DFT results

r²SCAN+rVV10 run on antifluorite K2O (space group Fm-3m) finished: formation energy = -1.22 eV/atom; vs experiment: formation enthalpy -363 kJ/mol (cubic)
r²SCAN run on Ga5Ru3Sm2 (space group Ibam) finished: formation energy = -0.58 eV/atom
r²SCAN run on Ta3C2O (space group C2/m) finished: formation energy = -1.04 eV/atom
r²SCAN+rVV10 run on YSbSe3 (space group Pnma) finished: formation energy = -1.21 eV/atom
r²SCAN+rVV10 run on Sn2CuSb3 (space group P3m1) finished: formation energy = 0.09 eV/atom
r²SCAN+rVV10 run on AgPSe (space group Pnma) finished: formation energy = -0.06 eV/atom
r²SCAN run on Nb2Ba4O9 (space group P-62m) finished: formation energy = -3.13 eV/atom
r²SCAN run on Bi3Ba2KO9 (space group P-3m1) finished: formation energy = -1.77 eV/atom
r²SCAN run on Ag4SbSe5 (space group I4/m) finished: formation energy = -0.14 eV/atom
r²SCAN run on B2 RuGa (space group Pm-3m) finished: formation energy = -0.33 eV/atom; vs experiment: formation enthalpy -70.8 kJ/mol (powder, high-temperature direct synthesis calorimetry)
r²SCAN run on Ga2Sr3O6 (space group R-3) finished: formation energy = -2.62 eV/atom
r²SCANh run on cubic CdO2 (space group Pa-3) finished: formation energy = -0.66 eV/atom
r²SCAN+U run on CrZnF5 (space group P-1) finished: formation energy = -2.81 eV/atom
r²SCAN run on ZnAgMg4 (space group I422) finished: formation energy = -0.11 eV/atom
r²SCAN run on Zn5OSe4 (space group I-4m2) finished: formation energy = -0.92 eV/atom
HSE run on Sr2GeO4 (space group P21/c) finished: formation energy = -2.58 eV/atom